DFT results

When ZrTi2NiSi4 (Pmm2) is calculated with r2SCAN, the calculated band gap is 0.00 eV. When WMo3Se6Te2 (P3m1) (+1% uniaxial strain along [1-100]) is calculated with rev-vdW-DF2, the lattice constant a is 3.382 Å, the lattice constant c is 26.54 Å, the density is 7.628 g/cm³, the mean distance to the nearest neighbour is 2.577 Å, the shortest distance from Se to its first shell of neighbours is 2.542 Å and the longest distance from Se to its first shell of neighbours is 2.566 Å. We ran HSEsol on a sheet of SnPtSe4 (using the SnPtS4 cell parameters) and found that its calculated band gap is 1.17 eV. We ran PBEsol on TiWO5 (Pmn21, #31) (pressurized to 15 GPa) and found that its calculated band gap is 0.61 eV. We ran PBEsol on InGaAl2O6 (Cm, #8) (-3% uniaxial strain parallel to [100]) and found that its lattice constant a is 11.97 Å, its lattice constant b is 3.093 Å, its lattice constant c is 5.925 Å, its density is 5.202 g/cm³, its mean distance to the nearest neighbour is 1.849 Å and its shortest distance from In to its first shell of neighbours is 2.094 Å. We ran HSE06 on CuC5N3H4S (P21, #4) (pressurized to 4 GPa) and found that its calculated band gap is 2.39 eV. When Ge2Si3 (R3m, #160) is calculated with B3LYP, the calculated smallest direct gap is 2.081 eV. We ran MS2 on Al3PAs2 (P3m1, #156) and found that its electron effective mass is 0.33 electron masses. When In4S3Te3 (Cm, #8) is calculated with PET-OMat-S (machine-learned potential) (remark: doubtful: it includes the strain energy of another functional's geometry), the formation energy is -0.36 eV per atom. We ran PBE on W2MoO9 (Cmmm, #65) (+2% [100] uniaxial strain, lateral dimensions fixed) and found that its uniaxial stress, positive in tension is 6.966 GPa. When B1 gadolinium nitride (pressurized to 12 GPa) is calculated with PBEsol+U, the density of states within about 0.2 eV of the Fermi level is 0.056 states/eV per atom, the spin polarisation near the Fermi level is 73.56 % and the largest spin moment on one atom is 7.026 μB. Experimentally, GdN (Fm-3m) has an ordered moment of 7 μB (film, 79.4 nm, for Gd, SQUID saturation magnetisation). We ran PET-MAD-S 1.6 (machine-learned potential) on B2 YAu and found that its shear modulus (Hill average) is 30.44 GPa, its Young's modulus (Hill average) is 80.90 GPa, its elastic constant C11 is 121.5 GPa, its elastic constant C12 is 57.43 GPa, its elastic constant C44 is 29.43 GPa and its Poisson's ratio (Hill average) is 0.329.